Calculated properties

## Ag3Al4 [R-3m]
r²SCAN results
incompressibility: 100 GPa

## Cs2GeSe3 [C2/m]
phonons at Γ and the response to a field (r²SCAN+rVV10) results
ε_static as supplied to AMSET: 7.4
ħω_po: 12 meV

## YHg [Pm-3m]
r²SCAN results
incompressibility: 73 GPa

## Li2ZnSiTe4 [I-42m], temperature: 300, mass of: Li, mass: 107.9
Boltzmann equation in r²SCAN, with Li's mass set to 107.9 results
average lattice thermal conductivity at 300 K (BTE, r2SCAN) with the atomic mass of one element changed: 2.62 W/(m K)
largest principal value of the r2SCAN BTE lattice thermal conductivity tensor at 300 K with the mass of one element artificially altered: 3.13 W/(m K)
smallest principal component of the lattice thermal conductivity tensor at 300 K from the Boltzmann transport equation with r²SCAN and a modified mass for one element: 1.61 W/(m K)
ratio of κph along the most conductive direction to that along the least conductive at 300 K with one element assigned a different mass (Boltzmann transport, r²SCAN meta-GGA): 1.94
orientationally averaged lattice thermal conductivity κl at 300 K with monoisotopic elements and mass substitution on one species (Peierls–Boltzmann equation, r2SCAN): 2.72 W/(m K)
r²SCAN BTE mode-averaged phonon linewidth normalized by frequency at 300 K with mass substitution on one element: 1.67 %

## Ni2NaO3 [P-3m1]
r²SCAN results
cell volume per atom: 9.5 Å³ per atom

## Tl6WO12 [R-3]
r²SCAN results
net magnetization: 0.00 μB per atom

## Sr4Ti3O10 [I4/mmm]
HSE results
calculated min. direct gap: 3.72 eV
calculated Eg (with SOC): 3.38 eV
experiment: Sr4Ti3O10 (I4/mmm): band gap 3.39 eV (film, 49.3 nm, in the basal plane, ellipsometry and reflectivity)

## Sr2MnSbO6 [I4/m]
r²SCAN+U with the gap of HSE06, with independent particles results
extinction coefficient κ of the film at a wavelength of 193 nm: 0.85
193 nm refractive index (RI) of the film: 2.37

## Cu7S4 [Pnma]
HSE results
calculated band-gap energy: 0.00 eV
experiment: Cu1.75S (alloy, orthorhombic anilite, Pnma): optical gap 2.02 eV (direct-gap extrapolation, thermally evaporated film, Tauc plot)

## SrMg2N2 [P-3m1], carriers: electrons
HSE results
minimum vertical separation between the two lowest conduction bands near the CBM (HSE06 without SOC, up to 5 eV): 2.34 eV

## Ni8Ge [I4/mmm]
r²SCAN+rVV10 results
ρ_calc: 9.39 g cm⁻³
E_compound − E_competing phases: 35 meV per atom
atomisation energy per atom: 4.90 eV atom⁻¹
density of states at the Fermi energy: 0.90 per eV per atom

## Hf3C2O [C2/m]
GGA-PBEsol results
ρ_calc: 13.19 g cm⁻³
E_compound − E_competing phases: 22 meV per atom
density of states at the Fermi energy: 0.25 per eV per atom

## BiIn2As (110) [I-42d]
r²SCAN+rVV10 results
IP: 4.66 eV

## WNa3N3 [Cc]
r²SCAN results
ρ_calc: 4.60 g cm⁻³
E_compound − E_competing phases: -59 meV per atom
atomisation energy per atom: 4.26 eV atom⁻¹

## ordered Cs0.6Na0.4I [Immm]
G0W0 with spin-orbit coupling results
calculated band-gap energy: 5.83 eV

## NaSbI4 [C2/m]
r²SCAN+rVV10 results
shear modulus: 7 GPa
Young's modulus (Y): 18 GPa